HfTi2N (Cmmm) was studied in PBEsol + spin-orbit coupling, where its resistivity at 300 K (a) equals 29 μΩ cm, its resistivity at 300 K (b) equals 17 μΩ cm and its resistivity at 300 K (c) equals 15 μΩ cm.
Within DFT (r2SCAN), the Ba-In compound BaIn4 (I4/mmm) is found to have a resistivity at 300 K (a) of 21 μΩ cm and a resistivity at 300 K (c) of 59 μΩ cm.
SrMg2Au (Cmcm) was studied in PBEsol + spin-orbit coupling, where its resistivity at 300 K (a) equals 17 μΩ cm, its resistivity at 300 K (b) equals 35 μΩ cm and its resistivity at 300 K (c) equals 30 μΩ cm.
Zr6ON2 (Pnnm) was studied in DFT (r2SCAN), where its resistivity at 300 K (a) equals 120 μΩ cm, its resistivity at 300 K (b) equals 120 μΩ cm and its resistivity at 300 K (c) equals 240 μΩ cm.
Within DFT (r2SCAN), B33 HfNi is found to have a resistivity at 300 K (a) of 21 μΩ cm, a resistivity at 300 K (b) of 30 μΩ cm and a resistivity at 300 K (c) of 29 μΩ cm.
Within DFT (r2SCAN), the Sr-Au compound SrAu5 (P6/mmm) is found to have a resistivity at 300 K (a) of 26 μΩ cm and a resistivity at 300 K (c) of 8.7 μΩ cm.
Within DFT (r2SCAN), the Nb-In compound Nb8In (I4/mmm) is found to have a resistivity at 300 K (a) of 91 μΩ cm and a resistivity at 300 K (c) of 27 μΩ cm.
the barium iridium phosphide BaIr2P2 (I4/mmm) was studied in DFT (r2SCAN), where its resistivity at 300 K (a) equals 36 μΩ cm and its resistivity at 300 K (c) equals 40 μΩ cm.
Within PBEsol + spin-orbit coupling, the W-Mo compound W3Mo (Immm) is found to have a resistivity at 300 K (a) of 5.8 μΩ cm, a resistivity at 300 K (b) of 5.9 μΩ cm and a resistivity at 300 K (c) of 5.9 μΩ cm.
Within DFT (r2SCAN), NdIrIn2 (Cmcm) is found to have a resistivity at 300 K (a) of 38 μΩ cm, a resistivity at 300 K (b) of 52 μΩ cm and a resistivity at 300 K (c) of 35 μΩ cm.
Within DFT (r2SCAN), MnP-type PtGe (Pnma) is found to have a resistivity at 300 K (a) of 27 μΩ cm, a resistivity at 300 K (b) of 17 μΩ cm and a resistivity at 300 K (c) of 24 μΩ cm.
the Mo-Pt compound MoPt2 (Immm) was studied in PBEsol + spin-orbit coupling, where its resistivity at 300 K (a) equals 10 μΩ cm, its resistivity at 300 K (b) equals 20 μΩ cm and its resistivity at 300 K (c) equals 32 μΩ cm.
the strontium nickel phosphide SrNi2P2 (I4/mmm) was studied in DFT (r2SCAN), where its resistivity at 300 K (a) equals 24 μΩ cm and its resistivity at 300 K (c) equals 63 μΩ cm.
Within DFT (r2SCAN), MnP-type NiSi (Pnma) is found to have a resistivity at 300 K (a) of 8.9 μΩ cm, a resistivity at 300 K (b) of 9.6 μΩ cm and a resistivity at 300 K (c) of 9.4 μΩ cm. As measured, it has a resistivity of 10.5 μΩ cm (298 K).
the rhodium hafnium nitride RhHf2N2 (I4/mmm) was studied in PBEsol + spin-orbit coupling, where its resistivity at 300 K (a) equals 11 μΩ cm and its resistivity at 300 K (c) equals 68 μΩ cm.
the Ca-Sc-Pd compound CaSc2Pd3 (P4/mmm) was studied in DFT (r2SCAN), where its resistivity at 300 K (a) equals 10 μΩ cm and its resistivity at 300 K (c) equals 11 μΩ cm.
the iridium germanide IrGe (Pnma) was studied in PBEsol + spin-orbit coupling, where its resistivity at 300 K (a) equals 98 μΩ cm, its resistivity at 300 K (b) equals 25 μΩ cm and its resistivity at 300 K (c) equals 56 μΩ cm.
Within DFT-PBEsol, dhcp Co (P6_3/mmc) is found to have a resistivity at 300 K (a) of 2.3 μΩ cm and a resistivity at 300 K (c) of 3.2 μΩ cm. As measured, Co (hcp, P63/mmc) has a resistivity of 5.544 μΩ cm (single crystal, in the basal plane, 298 K). As measured, Co (hexagonal, P63/mmc) has a resistivity of 10.3 μΩ cm (along c, 298 K).
Within PBEsol + spin-orbit coupling, the niobium telluride NbTe3 (Cmcm) is found to have a resistivity at 300 K (a) of 27 μΩ cm, a resistivity at 300 K (b) of 180 μΩ cm and a resistivity at 300 K (c) of 95 μΩ cm.
Within PBEsol + spin-orbit coupling, the Ba-Sn compound BaSn (Cmcm) is found to have a resistivity at 300 K (a) of 70 μΩ cm, a resistivity at 300 K (b) of 230 μΩ cm and a resistivity at 300 K (c) of 39 μΩ cm.
Within DFT (r2SCAN), the La-Al compound LaAl (Cmcm) is found to have a resistivity at 300 K (a) of 82 μΩ cm, a resistivity at 300 K (b) of 47 μΩ cm and a resistivity at 300 K (c) of 32 μΩ cm.
Within DFT-PBEsol, CaCu5-type EuCu5 is found to have a resistivity at 300 K (a) of 18 μΩ cm and a resistivity at 300 K (c) of 6.6 μΩ cm. Measurements on it find a resistivity of 10 μΩ cm (single crystal, along c, 295 K, current along [0001]).
Within DFT (r2SCAN), the Ca-Ga-Sn compound CaGaSn (P6_3/mmc) is found to have a resistivity at 300 K (a) of 52 μΩ cm and a resistivity at 300 K (c) of 35 μΩ cm.
the Sc-Rh-Ga compound ScRhGa5 (P4/mmm) was studied in DFT (r2SCAN), where its resistivity at 300 K (a) equals 15 μΩ cm and its resistivity at 300 K (c) equals 22 μΩ cm.
the Ta-W compound Ta8W (I4/mmm) was studied in PBEsol + spin-orbit coupling, where its resistivity at 300 K (a) equals 20 μΩ cm and its resistivity at 300 K (c) equals 12 μΩ cm.
Within DFT (r2SCAN), the Ba-Au compound BaAu5 (P6/mmm) is found to have a resistivity at 300 K (a) of 42 μΩ cm and a resistivity at 300 K (c) of 16 μΩ cm.
the Ho-Ir-Sn compound HoIrSn (P-62m) was studied in DFT (r2SCAN), where its resistivity at 300 K (a) equals 80 μΩ cm and its resistivity at 300 K (c) equals 34 μΩ cm.
Within DFT (r2SCAN), the tantalum gallium carbide Ta4GaC3 (P6_3/mmc) is found to have a resistivity at 300 K (a) of 30 μΩ cm and a resistivity at 300 K (c) of 43 μΩ cm.
Within DFT (r2SCAN), La3As2Te (P-3m1) is found to have a resistivity at 300 K (a) of 20 μΩ cm and a resistivity at 300 K (c) of 52 μΩ cm.
Within DFT (r2SCAN), the barium iridium gallium arsenide BaIr2GaAs (I4mm) is found to have a resistivity at 300 K (a) of 36 μΩ cm and a resistivity at 300 K (c) of 16 μΩ cm.
Within DFT (r2SCAN), the Ho-Pt compound HoPt (Pnma) is found to have a resistivity at 300 K (a) of 19 μΩ cm, a resistivity at 300 K (b) of 16 μΩ cm and a resistivity at 300 K (c) of 30 μΩ cm.
the vanadium hydride V2H (I4_1/amd) was studied in DFT (r2SCAN), where its resistivity at 300 K (a) equals 23 μΩ cm and its resistivity at 300 K (c) equals 32 μΩ cm.